* Cu4SnPbTe6 [Cm, monoclinic]: DFT-PBEsol ΔE_f -0.07 eV per atom
* Y3PdAg2 [P4/mmm, tetragonal]: DFT-HSE06 V/N 23.3 Å3/atom
* CoNi5 [P4/mmm, tetragonal]: MACE-MPA-0 (machine-learned potential) lowest zone-center optical phonon frequency (negative if imaginary) 111.4 cm-1
* SrV2O6 [C2/m]: DFT-r2SCAN calculated lowest direct bandgap 2.961 eV
* Ga2AlP3 [I-4m2, tetragonal], (001) biaxial strain, ε = +3%: DD-r²SCANH calculated E_gap 1.98 eV
* PbGeSi4 [Imm2]: DFT-HSE06 calculated E_gap 0.64 eV
* InSb3STe2Se3 [Cm, monoclinic]: r²SCAN+D3(BJ)-ATM formation energy referenced to the Cm phases of InSb3STe5 and InSb3SSe5 -0.852 meV atom⁻¹
* Zr4CN2 [I-4m2, tetragonal]: DFT-HSE06 average DOS within approximately ±0.2 eV of the Fermi level 0.499 states/eV per atom
* Cu2SnS3 [Cc], at 9 GPa: OFR2 V/N 17.9 Å3/atom [experiment: Cu2SnS3 (Cc) at ambient pressure: volume = 20.06 Å³/atom (293 K, diffraction)]
* InGa2Sn [Fm-3m, cubic]: PET-OMAD-S (machine-learned potential) ΔE_f 0.05 eV per atom
* MgCdZn4O6 [P3m1]: DFT-PBEsol incompressibility 130 GPa
* CsPdBr3 [C2/m], +1.5% biaxial strain in the (100) plane: DFT-r2SCAN energy relative to the unstrained structure 0.603 meV atom⁻¹, average in-plane stress (tensile positive) 0.167 GPa
* ZnPd2Cu [Fm-3m, cubic], (110) biaxial strain, ε = -1.6%: r²SCAN+SOC average DOS within approximately ±0.2 eV of the Fermi level 0.162 states/eV per atom, Fermi velocity averaged over the Fermi surface 10.15 10⁵ m/s, energy relative to the unstrained structure 6.727 meV atom⁻¹, average in-plane stress (tensile positive) -5.168 GPa
* CaMg3La2 [P4/mmm, tetragonal]: DFT-r2SCAN D_calc 3.424 g/cm^3, average nearest-neighbor distance 3.436 angstrom, lattice parameter a 3.995 angstrom, cell length c 11.88 angstrom, ⟨d_NN⟩ (Ca site, 14-fold coordination) 3.687 angstrom
* NaPdPS4 [I4/mcm, tetragonal]: DFT-HSE06 ΔE_f -0.71 eV per atom
* ordered Ga0.5Al0.5N [Pmmn, orthorhombic]: PET-OMat-S+D3(BJ) (machine-learned potential) V/N 8.8 Å3/atom
* Ta2NbWRu2 [Cmmm, orthorhombic], external pressure of 20 GPa: DFT-r2SCAN lowest zone-center optical phonon frequency (negative if imaginary) 114.4 cm-1
* WPd4 [I4/m, tetragonal]: HISS average DOS within approximately ±0.2 eV of the Fermi level 0.477 states/eV per atom
* ordered Ge0.25Si0.75 [R-3, rhombohedral], +1% uniaxial strain parallel to [0001]: DFT-r2SCAN average DOS within approximately ±0.2 eV of the Fermi level 0.061 states/eV per atom, energy relative to the unstrained structure 0.886 meV atom⁻¹, uniaxial stress (tension positive) 1.607 GPa
* ZrTi2NbN4 [P4/mmm]: DFT-HSE06 calculated E_gap 0.00 eV
* Zr2Au3 [P4/nmm, tetragonal]: DFT-r2SCAN V/N 19.2 Å3/atom
* Nb2Ag [C2/m, monoclinic]: MACE-MPA-0 (machine-learned potential) V/N 18.0 Å3/atom
* Ru2CuPtO8 [Immm]: DFT-r2SCAN lowest zone-center optical phonon frequency (negative if imaginary) 62.49 cm-1
* ordered Zr1.5Ti1.5Te2 [Amm2, orthorhombic], +2% uniaxial strain parallel to [100]: HSE06+D3(BJ) (remark: doubtful) average DOS within approximately ±0.2 eV of the Fermi level 0.302 states/eV per atom